Computed values

With EAM (force field), we obtain for rhombohedral AgCu<sub>8</sub> (space group R-3) a volume of 12.5 Å³ per atom.
Experimentally, IrSi (Pnma) has a volume of 13.99 Å³/atom (diffraction). With MACE-MPA-0 (machine-learned potential), we obtain for IrSi (space group P21/c) a volume of 13.7 Å³ per atom.
Calculations on monoclinic CuSbS<sub>3</sub> (space group C2/m) with LDA yield a volume of 20.8 Å³ per atom.
Calculations on orthorhombic Y<sub>2</sub>S<sub>2</sub>Te (space group Immm) with HSE yield a volume of 30.2 Å³ per atom.
Calculations on orthorhombic BaScAuTe<sub>3</sub> (space group Cmcm) with SevenNet-l3i5 (machine-learned potential) yield a volume of 31.3 Å³ per atom.
With GGA-PBEsol, we obtain for orthorhombic perovskite NaOsO<sub>3</sub> a volume of 10.7 Å³ per atom.
Calculations on cubic ordered FeSi<sub>0.25</sub>Ge<sub>0.75</sub> (space group Im-3m) with r²SCAN yield a volume of 11.3 Å³ per atom.
Calculations on orthorhombic Li<sub>2</sub>SiS<sub>3</sub> (space group Cmc2<sub>1</sub>) with GGA-PBEsol yield a volume of 19.2 Å³ per atom.
With GGA-PBEsol, we obtain for hexagonal Y<sub>3</sub>Pt<sub>2</sub>AgIn<sub>3</sub> (space group P-62m) a volume of 21.4 Å³ per atom.
Calculations on rhombohedral TiV<sub>3</sub>O<sub>6</sub> (space group R3) with GGA-PBEsol (remark: doubtful) yield a volume of 9.6 Å³ per atom.
Calculations on tetragonal Ni<sub>6</sub>SnSe<sub>2</sub> (space group I4mm) with r²SCAN yield a volume of 13.9 Å³ per atom.
As measured, BaAl2Te4 (P4/nbm) has a volume of 34.77 Å³/atom (diffraction). With PET-OMat-S (machine-learned potential), we obtain for tetragonal BaAl<sub>2</sub>Te<sub>4</sub> (space group P4/nbm) a volume of 36.6 Å³ per atom.
With r²SCAN, we obtain for triclinic Ba<sub>2</sub>Ga<sub>2</sub>Al<sub>2</sub>Se<sub>5</sub>S<sub>3</sub> (space group P1) a volume of 28.0 Å³ per atom.
With r²SCAN, we obtain for tetragonal Pb<sub>4</sub>GeTe<sub>5</sub> (space group I4) a volume of 33.7 Å³ per atom.
Calculations on tetragonal Hf<sub>3</sub>RhCu<sub>2</sub> (space group P4/mmm) with PET-OMAD-S (machine-learned potential) yield a volume of 16.5 Å³ per atom.
Calculations on Sn2SiSe3S (space group Cm) with PET-OMat-S (machine-learned potential) yield a volume of 31.3 Å³ per atom.
Calculations on rhombohedral YSc<sub>2</sub>Pd<sub>4</sub>In (space group R-3m) with GGA-PBEsol yield a volume of 18.1 Å³ per atom.
Calculations on monoclinic In<sub>4</sub>GaP<sub>2</sub>Sb<sub>3</sub> (space group C2) with GGA-PBEsol (remark: doubtful: it relaxed to a cell whose proportions differ from the given one's by over 8%) yield a volume of 29.5 Å³ per atom.
With PET-OMat-S (machine-learned potential), we obtain for Cu3Pd5Sn3 (space group Cm) a volume of 16.0 Å³ per atom.
Calculations on rhombohedral LuHCl (space group R-3m) with rVV10 yield a volume of 17.2 Å³ per atom.
Calculations on tetragonal Zr<sub>3</sub>Fe<sub>2</sub>Cu (space group P4/mmm) with r²SCAN yield a volume of 16.2 Å³ per atom.
In experiments on PtSn2 (Fm-3m), the volume is 22.19 Å³/atom (diffraction). With MACE-MPA-0 (machine-learned potential), we obtain for fluorite-type PtSn2 (space group Fm-3m) a volume of 23.5 Å³ per atom.
With EAM (force field), we obtain for trigonal Pt<sub>2</sub>Au (space group P-3m1) a volume of 16.4 Å³ per atom.
Experimentally, Nb3Au (Pm-3n) has a volume of 17.73 Å³/atom (diffraction). With r²SCAN, we obtain for cubic Nb<sub>3</sub>Au (space group Pm-3n) a volume of 17.7 Å³ per atom.
Calculations on HfZrS2Se2 (space group C2/m) with rVV10 yield a volume of 24.6 Å³ per atom.
Calculations on SrCa3Se4 (space group Pm-3m) with r²SCAN yield a volume of 27.5 Å³ per atom.
Calculations on tetragonal ordered NiZr<sub>0.875</sub>Ti<sub>0.125</sub> (space group I4/mmm) with GGA-PBEsol yield a volume of 15.6 Å³ per atom.
With EAM (force field), we obtain for monoclinic Cu<sub>4</sub>Al (space group C2/m) a volume of 12.8 Å³ per atom.
With PET-OMat-S (machine-learned potential), we obtain for tetragonal Ir<sub>12</sub>Co<sub>2</sub>Ni (space group I4/m) a volume of 13.8 Å³ per atom.
With r²SCAN, we obtain for orthorhombic InAl<sub>4</sub>P<sub>4</sub>As (space group Imm2) a volume of 22.0 Å³ per atom.
With GGA-PBEsol, we obtain for orthorhombic ordered PbTe<sub>0.875</sub>Se<sub>0.125</sub> (space group Fmm2) a volume of 33.2 Å³ per atom.
Calculations on monoclinic BaW<sub>2</sub>O<sub>6</sub> (space group C2/m) with r²SCAN yield a volume of 15.2 Å³ per atom.